Task: estimate the r2SCAN result for orthorhombic Ga<sub>2</sub>PdMg (Cmcm).
Answer: formation energy -0.48 eV per atom

Task: estimate the r2SCAN result for hexagonal MgYbGe (P-62m).
Answer: magnetic moment 0.00 μB per atom

Task: estimate the r2SCAN result for orthorhombic BiYAg<sub>2</sub>S<sub>4</sub> (Imma).
Answer: formation energy -0.91 eV per atom

Q: What does r²SCAN+U give for rhombohedral OsCrNi<sub>2</sub>O<sub>6</sub> (R3)?
A: The volume is 10.1 Å³ per atom.

Q: What does r2SCAN give for NaTiH4 (P-6)?
A: The calculated band gap is 0.00 eV.

Q: What does derived from the RPA on formation and cohesion (on PBEsol's orbitals) give for monoclinic ScY<sub>5</sub>O<sub>9</sub> (Cm)?
A: The formation energy per O atom by the RPA is -6.38 eV.

Q: What does r2SCAN give for cubic Ga<sub>12</sub>PtLu<sub>4</sub> (Im-3m)?
A: The formation energy is -0.60 eV per atom.

Task: estimate the PBE result for K4Mn3F12 (I4/mmm).
Answer: largest atomic moment 3.61 μB, magnetisation 0.00 T and lead of parallel spins over the best other order -13 meV per magnetic atom

Task: estimate the vdW-DF-cx result for La2PtI2 (P-3m1).
Answer: density 7.01 g/cm³ and states at Fermi level 0.22 per eV per atom

Task: estimate the HSE06 with spin-orbit coupling result for rhombohedral LiAuF<sub>6</sub> (lithium hexafluoroaurate) (R-3).
Answer: excess of the least direct gap over the band gap by HSE06 with spin-orbit coupling 0.01 eV and narrowing of HSE06's band gap by spin-orbit coupling -0.01 eV

Q: What does r²SCAN+U give for monoclinic U<sub>2</sub>Ce<sub>3</sub>O<sub>8</sub>N<sub>2</sub> (C2/m)?
A: The density is 8.69 g/cm³, the energy above competing phases is 61 meV/atom and the states at Fermi level is 0.34 per eV per atom.

Q: What does r2SCAN give for rhombohedral Cr<sub>2</sub>Fe<sub>2</sub>KSe<sub>5</sub> (R3m)?
A: The density is 5.35 g/cm³, the energy above competing phases is 134 meV/atom, the cohesive energy is 3.66 eV/atom and the states at Fermi level is 0.34 per eV per atom.

Task: estimate the r2SCAN result for orthorhombic Ni<sub>3</sub>CoCrB<sub>5</sub> (Amm2).
Answer: shear modulus 144 GPa and Young's modulus 370 GPa

Task: estimate the PBE result for hexagonal Mo<sub>2</sub>SF (P-6m2).
Answer: bulk modulus 172 GPa

Q: What does r2SCAN give for tetragonal Co<sub>4</sub>HfCeB<sub>4</sub> (P4/mmm)?
A: The volume is 11.1 Å³ per atom.

Task: estimate the HSE06 result for orthorhombic TaI<sub>4</sub>Br (Pmmn).
Answer: calculated least direct gap 2.35 eV

Q: What does r²SCAN+U give for orthorhombic MoCaCsF<sub>5</sub> (Pmmm)?
A: The magnetic moment is 0.00 μB per atom.

As measured, KBe2(BO3)F2 (R32) has an optical gap of 8.43 eV (UV absorption edge).
Task: estimate the HSE06 result for KBe2(BO3)F2 (R-3c).
Answer: calculated least direct gap 8.13 eV

Q: What does r²SCAN+U give for SrCo3O6 (P-31c)?
A: The formation energy is -1.61 eV per atom.

Q: What does r²SCAN+D4 give for monoclinic C<sub>3</sub>O<sub>3</sub>N<sub>3</sub>Cl<sub>3</sub> (symclosene) (Cm)?
A: The lattice energy is 102.0 kJ/mol and the lattice energy without the dispersion term is 59.0 kJ/mol.

Q: What does r2SCAN give for Na3W4O13 (I4/mmm)?
A: The magnetic moment is 0.00 μB per atom.

Q: What does r²SCAN+rVV10 give for HfTi2N3Cl3 (Aea2) (no spin)?
A: The density is 4.19 g/cm³ and the cohesive energy is 5.83 eV/atom.

Task: estimate the r2SCAN result for trigonal Zn<sub>2</sub>IrNiGe (P3m1).
Answer: density 10.28 g/cm³, energy above competing phases 114 meV/atom, cohesive energy 3.90 eV/atom and states at Fermi level 0.51 per eV per atom

Q: What does HSE06 give for Ca5SiSb2 (P-3m1)?
A: The calculated least direct gap is 1.29 eV.

Task: estimate the r²SCAN+rVV10 result for Ti3VMo3 (Pmm2) (no spin).
Answer: density 7.35 g/cm³, cohesive energy 5.38 eV/atom and states at Fermi level 1.126 per eV per atom

Task: estimate the r2SCAN result for monoclinic Sn<sub>2</sub>MgF<sub>6</sub> (P2<sub>1</sub>/c).
Answer: formation energy -2.85 eV per atom

As measured, Na0.5K0.5NbO3 (alloy, Amm2) has a density of 4.46 g/cm³ (ceramic, hot pressed, 98.9% dense).
Q: What does r²SCANh give for rhombohedral KNaNb<sub>2</sub>O<sub>6</sub> (NKN) (R3)?
A: The calculated least direct gap is 5.39 eV, the density is 4.11 g/cm³ and the energy above competing phases is 31 meV/atom.

Q: What does HSE06 give for orthorhombic MgLu<sub>2</sub>BaO<sub>5</sub> (Immm)?
A: The calculated least direct gap is 4.42 eV and the density is 8.24 g/cm³.

Q: What does GW (G0W0@r²SCAN) give for Ag2TiBr6 (P-31m) (start: r²SCAN)?
A: The calculated band gap is 1.73 eV.

Q: What does PBE give for La3Ti4O12 (Pm)?
A: The formation energy is -3.25 eV per atom.

Q: What does optB86b-vdW give for hexagonal TmHCl<sub>2</sub> (P6<sub>3</sub>/mmc) (remark: 4f levels left out)?
A: The calculated least direct gap is 4.21 eV.

Q: What does r2SCAN give for cubic ScPO<sub>4</sub> (scandium(III) phosphate) (F-43m)?
A: The magnetic moment is 0.00 μB per atom.